Q: What does B3LYP, of the electrons alone, at long wavelengths give for NaScTi15O32 (space group Pmm2)?
A: The n_max − n_min is 0.730 and the refractive index n is 1.931.

Task: estimate the HSE06 result for Cu2Se (space group P-1).
Answer: calculated direct band gap 0.82 eV
In the lab, Cu2Se (fluorite, Fm-3m) shows a band gap of 1.2 eV (300 K, direct, uncertain).

Task: estimate the r2SCAN result for SrNiAl3 (space group I4mm).
Answer: theoretical density 3.83 g/cm³, energy relative to competing phases 126 meV per atom, cohesive energy of the solid 3.78 eV/atom and density of states at the Fermi level 0.49 per eV per atom

Task: estimate the r2SCAN result for CdSiO3 (space group I41/a).
Answer: net spin moment 0.00 Bohr magnetons per atom

Q: What does r²SCAN+U give for Mn2Mo3O8 (space group P63mc)?
A: The volume is 11.5 Å^3/atom.
When it is measured, the volume is 11.50 Å³/atom (diffraction).

Task: estimate the r2SCAN result for the (110) face of LuZrPd6 (space group Fm-3m).
Answer: work function φ 4.09 eV

Task: estimate the r2SCAN result for the (10-10) face of Hf2Mo3Si (space group P63/mmc).
Answer: E_surf 2.45 J m-2

Task: estimate the r2SCAN result for Sc2SbS (space group Pnma).
Answer: theoretical density 4.58 g/cm³, energy relative to competing phases -9 meV per atom, cohesive energy of the solid 5.02 eV/atom and density of states at the Fermi level 0.36 per eV per atom